First-principles data

## W₄SSe₇ [P3m1], +2% (0001) biaxial strain
HSE06@PBE results
calculated band gap: 1.1 eV

## Ga₄TeSe₃ [P3m1], -3% (0001) biaxial strain
PBE0@PBE results
calculated smallest direct gap: 2.106 eV

## SrCa₆Cd [P4/mmm]
LDA results
remark: doubtful: the k-mesh, or the interpolation on it, may be too coarse
density of states within about 0.2 eV of the Fermi level: 0.882 states/eV per atom

## WTaTe₄, two-dimensional structure
PBE results
density of states within about 0.2 eV of the Fermi level: 0.298 states/eV per atom

## MgZnS₂ [R3̄m]
PBE results
volume: 17 Å³ per atom

## In5Ga2P4As3 [R3m], +2% biaxial strain in the (11-20) plane
PET-OMat-S (machine-learned potential) results
volume: 27 Å³ per atom

## La2TiScO6 [P4/mmm]
PBEsol results
volume: 13 Å³ per atom

## RuFe [Cmmm]
SevenNet-l3i5 (machine-learned potential) results
formation energy: 0.2 eV per atom

## Fe₂AlB₂ MAB phase
PBE results
net magnetic moment: 0.5 μB per atom
experiment: saturation moment per atom = 0.48 μB (2 K, saturation magnetisation)

## MgZn₃O₄ [Pc]
MACE-MPA-0 (machine-learned potential) results
formation energy: -1.9 eV per atom

## Te₂MoS₉ [Cmmm]
PET-MAD-S 1.6 (machine-learned potential) results
remark: without LO-TO splitting
highest zone-center phonon frequency: 423 cm⁻¹

## γ-HAlO₂ [Cmc2₁]
PBE+D3(BJ) results
static dielectric constant: 8

## WZ AlAs, -1.5% (0001) biaxial strain
MACE-MPA-0+D3(BJ) (machine-learned potential) results
volume: 22 Å³ per atom
experiment: unstrained AlAs (F-43m): volume = 22.67 Å³/atom (diffraction)

## MgSnGe₂O₄ [I4mm], P = 2 GPa
rev-vdW-DF2 results
change in volume: -3.634 %

## NaAgHgTe₂ [P4̄m2]
PBEsol results
formation energy: -0.3 eV per atom

## Bi₂S₃, two-dimensional structure, isotropic in-plane strain of -1%
GLLB-SC results
hole mass (harmonic mean over directions): 1.058 m_e